Calculated properties

r²SCAN run on NaCl-type CdS, -0.5% uniaxial strain along [110] finished: strain energy per atom = 0.203 meV/atom, uniaxial stress σ (positive in tension) = -0.501 GPa
MACE-MPA-0 (machine-learned potential) run on LaEr2Ga [P4/mmm, tetragonal] finished: cell volume per atom = 28.0 Å3/atom
PBEsol run on BeGeN2 [I-42d] finished: mh* (harmonic average over directions) = 0.544 mₑ, G_VRH = 145.8 GPa, Young's modulus E in the Hill approximation = 352.7 GPa, elastic tensor component C11 = 318.9 GPa, elastic tensor component C12 = 140.7 GPa
HSE06 run on Ga7P4Sb3 [R3m, rhombohedral] finished: calculated Eg^dir = 0.284 eV
LC-ωPBE run on K2NaLiTe2 [P-4m2] finished: calculated Eg^dir = 7.731 eV
LDA run on baddeleyite-type TaNO finished: cell volume per atom = 10.4 Å3/atom; vs experiment: volume = 10.66 Å³/atom (diffraction)
r²SCAN run on Lu2Si2O7 [Fd-3m] finished: min. optical phonon freq. at Γ (imag. as negative) = 43.44 cm⁻¹
PBEsol run on IrCu7 [P4/mmm, tetragonal] finished: cell volume per atom = 11.7 Å3/atom
PET-MAD-S 1.6 (machine-learned potential) run on LiLuTe2 [R-3m] finished: formation energy = -1.47 eV atom⁻¹
HSEsol run on BaAgGaGe2 [I-4m2, tetragonal] finished: N(E) within ~0.2 eV of EF = 0.244 states/eV per atom
LDA (VWN) run on CaZrCu2 [P4/mmm, tetragonal] finished: N(E) within ~0.2 eV of EF = 0.948 states/eV per atom
r²SCAN run on rock-salt BaO finished: K0 = 76 GPa; vs experiment: bulk modulus = 66.2 GPa (halite, isothermal)
r²SCAN+D3(BJ)-ATM run on ZrTiGe2O8 [Immm, orthorhombic] finished: formation energy = -2.63 eV atom⁻¹
PET-MAD-S 1.6 (machine-learned potential) run on NaTl2GaF6 [P-3m1, trigonal] finished: cell volume per atom = 17.7 Å3/atom
r²SCAN run on VW [P21/m] finished: electrical resistivity at 300 K = 9.5 μΩ cm
HSE06 run on SrMg2PtCd [I4mm, tetragonal], on the lattice of SrMg2PtIn finished: N(E) within ~0.2 eV of EF = 0.439 states/eV per atom
LDA run on InAl3As4 [Pm, monoclinic] (remark: doubtful) finished: effective mass of electrons = 0.29 mₑ
LDA run on Li3MoS3F3 [R3, rhombohedral] finished: mh* (harmonic average over directions) = 0.384 mₑ
BEEF-vdW run on CuAu-ordered CuInS2 [P-4m2], +0.5% biaxial strain in the (001) plane finished: calculated E_gap = 0.00 eV; vs experiment: unstrained CuInS2 (I-42d): band gap = 1.5 eV (optical absorption and thermoreflectance)
PBEsol run on Sc2Rh3Ge [R-3m, rhombohedral] finished: K0 = 174 GPa
GAM run on Ir2PdSi2 [P4/mbm, tetragonal] finished: cell volume per atom = 13.4 Å3/atom
PBEsol run on V5RuGe2 [P-4m2, tetragonal] finished: cell volume per atom = 12.9 Å3/atom
PET-OMAD-S (machine-learned potential) run on Sc2InAlN4 [P3m1] (remark: without LO-TO splitting) finished: highest Γ-point phonon frequency = 715 cm⁻¹
evGW0@r²SCAN run on PdCdF6 [R-3, rhombohedral] finished: calculated E_gap = 5.62 eV
PBEsol run on Sc2AlN3 [I4/mmm, tetragonal], at 4.5 GPa finished: cell volume per atom = 10.1 Å3/atom
HSE06 run on ZrCuAl [Imma, orthorhombic] finished: calculated E_gap = 0.00 eV
LDA run on RhRuAl2 [Fm-3m, cubic] finished: elastic tensor component C44 = 130.6 GPa, νH = 0.258, longitudinal sound velocity vl (polycrystalline) = 6.999 km s⁻¹, aggregate shear-wave velocity VS = 3.997 km s⁻¹, ΘD (elastic) = 564.5 K
PBEsol run on In2YSi2 [I4/mmm, tetragonal] finished: min. optical phonon freq. at Γ (imag. as negative) = -28.98 cm⁻¹
MACE-MPA-0 (machine-learned potential) run on Li2MgCdSb2 [P-4m2, tetragonal] finished: min. optical phonon freq. at Γ (imag. as negative) = 49.15 cm⁻¹
EAM (force field) run on TaW3Mo4 [Pmmm, orthorhombic], +0.75% biaxial strain in the (100) plane finished: strain energy per atom = 2.662 meV/atom, mean in-plane stress σ∥ (positive = tensile) = 3.517 GPa
PET-OMat-S (machine-learned potential) run on ZnSe [R3m] finished: cell volume per atom = 23.6 Å3/atom; vs experiment: ZnSe (F-43m): volume = 22.76 Å³/atom (diffraction)
HISS run on MgHg5Se2Te4 [Cm, monoclinic], at 2 GPa finished: calculated E_gap = 0.66 eV